Simulation summary

r2SCAN predicts that the (001) surface of spinel Cu2GeO4 (space group I41/amd) (ending in half a plane of Cu over 2 O) has a γ_surf of 1.23 J/m². r²SCAN with HSE06 band edges predicts that Al on Si's site in β-Y2Si2O7 (space group C2/m) has a ZPL position for electron capture by a center of charge 0 of 5.31 eV, a relaxation energy for electron capture in charge state 0 of 1.20 eV, a mean phonon energy E_ph for capture of an electron by the 0 charge state of 62 meV, a Huang–Rhys factor (lower bound) for electron capture in the 0 charge state of 19.4, a classical NMP barrier (e⁻ capture, initial charge state 0) of 3.54 eV and an emission peak energy for radiative electron capture in charge state 0 of 4.11 eV. r2SCAN gives a (100)-oriented ditantalum carbide surface (space group Pnnm, no. 58) (half a layer of C termination above 2 Ta) an azimuthally averaged tensile surface stress of 2.7 N/m. r2SCAN predicts that a (021)-oriented surface of Ba2BiZrO6 (barium bismuth zirconium oxide) (space group P-1, no. 2) (O termination above O and O) has an azimuthally averaged tensile surface stress of 1.4 N/m. HSE06 gives an Al-on-Mg substitution (AlMg) in Mg4P6N12S (space group I-43m, no. 217) a (+1/-1) level relative to the valence band maximum of 5.25 eV, a (+1/-1) level's depth below the conduction band minimum of 1.10 eV, a (-1/-3) level relative to the valence band maximum of 6.25 eV and a (-1/-3) level's depth below the conduction band minimum of 0.10 eV. r2SCAN predicts that the (111) surface of Mg3V2Al18 (space group Fd-3m) (ending in Mg over 3 Al) has a work function φ of 4.12 eV. r²SCAN with HSE06 band edges predicts that interstitial Ge in BaGe4O9 (space group P321) (remark: further charges may be stable) has a ZPL energy for hole capture by the +3 charge state of 2.67 eV, a Franck-Condon shift d_FC for capture of a hole by a center of charge +3 of 1.86 eV, a mean phonon energy of the q → q + 1 hole-capture transition with q = +3 of 49 meV, a HR factor S, lower limit (h⁺ capture, charge state +3) of 37.8 and a classical hole capture barrier (q = +3) of 0.09 eV. r2SCAN gives the (111) surface of SmAu2In (space group Fm-3m) (ending in half a plane of In over Au) a γ_surf of 1.05 J/m². r²SCAN+rVV10 with HSE06 band edges gives an As antisite on the Ga site (AsGa) in ordered GaSb0.25As0.75 (space group P-43m, no. 215) (growth conditions most conducive to defect formation) (remark: further charges may be stable) a formation energy at the VBM for charge state +2 of 1.61 eV, a formation energy at the VBM for charge state +1 of 1.70 eV and a formation energy at the VBM for charge state 0 of 2.15 eV. r²SCAN with HSE06 band edges gives a Co-on-In substitution (CoIn) in IGZO (space group R3m, no. 160) a free-to-bound emission linewidth at 300 K (electron capture in charge state +1) of 0.49 eV. r²SCAN+rVV10 with HSE06 band edges gives a Li-on-Be substitution (LiBe) in SiS2-type beryllium diiodide (atomic chemical potentials pinned by the products of host decomposition) (remark: further charges may be stable) a formation energy at the VBM for charge state 0 of 1.57 eV and a formation energy at the VBM for charge state -1 of 2.84 eV. r²SCAN with HSE06 band edges predicts that a Ba monovacancy (VBa) in mazorite (tribasic barium phosphate) (Wyckoff position 6c at (0, 0, 0.21)) has a (-1/-2) level relative to the valence band maximum of 1.62 eV and a (-1/-2) level's depth below the conduction band minimum of 5.38 eV. HSE06 gives the (010) surface of AgMgInSe3 (space group Cm) (ending in AgMgInSe3 over AgMgInSe3, from the bulk band edges) an E_vac − E_VBM of 5.83 eV. r²SCAN with HSE06 band edges gives a Gd-on-Ca substitution (GdCa) in calcium magnesium tungstate (space group P21/c, no. 14) (remark: further charges may be stable; Its formation energy is below zero at every Fermi level, so either the crystal takes up this defect in bulk, or a competing phase that would limit it isn't listed, or that is only the error of Gd's chemical potential) a ZPL energy for hole capture by the 0 charge state of 3.93 eV, a Franck-Condon shift d_FC for capture of a hole by a center of charge 0 of 0.95 eV, a mean phonon energy of the q → q + 1 hole-capture transition with q = 0 of 81 meV, a HR factor S, lower limit (h⁺ capture, charge state 0) of 11.7, a classical hole capture barrier (q = 0) of 2.36 eV and an emission maximum assuming radiative hole capture by a center of charge 0 of 2.99 eV. HSE06 predicts that the (11-1) surface of Pb2MoO5 (space group C2/m) (ending in Pb over O, from the bulk band edges) has an electron affinity of 1.74 eV. Experimentally, Sb2Se3 (Pnma) has a cohesive energy of 2.82 eV per atom (heats of formation), a density of 5.81 g/cm³ (orthorhombic, 298 K) and a formation enthalpy of -128 kJ/mol (at 298.15 K, by direct synthesis calorimetry). r²SCAN+rVV10 gives orthorhombic diantimony triselenide an energy above the ground-state hull of 0.0 meV atom⁻¹, a cohesive energy of the solid of 3.03 eV per atom, a calculated density of 5.74 g/cc and a formation energy E_f calculated with spin–orbit coupling (SOC) of -0.281 eV per atom. HSE06 gives the Li self-interstitial (Li_i) in ferroelectric lithium metatantalate (remark: further charges may be stable) a (+1/0) level relative to the valence band maximum of 4.93 eV and a (+1/0) level's depth below the conduction band minimum of 0.47 eV. HSE06 predicts that the Ga–Hf complex (GaZr–HfZr) in monoclinic zirconium(IV) oxide (remark: the host may rearrange around Ga_Zr–Hf_Zr(+1)) has a magnetic moment (q = +1) of 2 μ_B. r²SCAN+rVV10 gives InZrI6 (indium zirconium iodide) (space group C2, no. 5) a cell volume per atom of 40.1 A^3/atom. r²SCAN+U predicts that a (010)-oriented Ni3Se4O10Cl2 surface (space group C2/m, no. 12) (half a layer of NiCl2 termination above 3 O) has a displacement of surface nickel atoms away from the middle of the slab of -0.30 Å and a displacement of surface chlorine atoms away from the middle of the slab of 0.13 Å. DD-RSH-CAM predicts that K on Ba's site in Ba3(VO)2(PO4)4 (space group P-1) (site 2i at 0.42 0.79 0.41) (remark: further charges may be stable) has a (0/-1) level relative to the valence band maximum of 1.99 eV and a (0/-1) level's depth below the conduction band minimum of 3.32 eV. r²SCAN with HSE06 band edges predicts that a Li-on-Ca substitution (LiCa) in tricalcium tungstate (space group R-3, no. 148) (growth conditions most conducive to defect formation) has a formation energy at the VBM for charge state +1 of 1.37 eV, a formation energy at the VBM for charge state 0 of 1.58 eV and a formation energy at the VBM for charge state -1 of 3.17 eV. HSE06 gives Tl2AgBr2Cl (space group Cmc21) a computed E_g (monolayer) of 3.65 eV. r2SCAN gives a (010)-oriented surface of Ba2Y2O5 (barium yttrium oxide) (space group C2/m, no. 12) (Ba2Y2O5 termination above Ba2Y2O5, from the bulk band edges) an E_vac − E_VBM of 3.74 eV. r2SCAN gives a (110)-oriented orthorhombic Ti3Sn surface (TiSn termination above Ti) a γ_surf of 1.50 J/m². r2SCAN gives a (0001)-oriented surface of BaCuP (barium copper phosphide) (space group P63/mmc, no. 194) (half a layer of Ba termination above CuP) a work function φ of 1.69 eV. As measured, BiO(IO3) (Pca21) has an optical gap of 3.27 eV (indirect, hydrothermal photocatalyst powder, UV-vis diffuse reflectance Tauc). r²SCAN+rVV10 gives BiO(IO3) (space group Pca21) a computed band gap E_g of 2.77 eV. r2SCAN predicts that a (001)-oriented Ba2Cd(BO3)2 surface (space group C2/m, no. 12) (Ba termination above 2 O) has a γ_surf of 0.43 J/m². r2SCAN predicts that the (011) surface of Ba4Y2Cu6O13 (space group Pmmm) (ending in Ba over CuO2 (out of CuO3) and Y and, on the other side, ending in O (out of CuO3) over Cu) has an average surface formation energy of 1.16 J/m² and a mean tensile surface stress averaged over in-plane directions of 0.8 N/m. r²SCAN with HSE06 band edges gives a S monovacancy (VS) in Ag2Al2TeS3 (space group C2, no. 5) (Wyckoff position 4c at (0.25, 0.29, 0.7), growth conditions giving the defect its lowest formation energy) a formation energy ΔE_f with the Fermi level at the center of the bandgap of 1.61 eV. PBE0 predicts that the H–H complex (H_i–H_i) in alpha-quartz silicon(IV) oxide (space group P3221, no. 154) (remark: the host may rearrange around H_i–H_i(-2)) has an association energy ((H_i-H_i)[-2] from H_i[-1] + H_i[-1], positive = bound) of -0.63 eV. PBE0 gives the Al–F complex (AlZr–FO) in ordered Hf0.5Zr0.5O2 (space group Pc, no. 7) (atomically ordered alloy) a (+1/0) level relative to the valence band maximum of 1.03 eV and a (0/-1) level relative to the valence band maximum of 5.80 eV.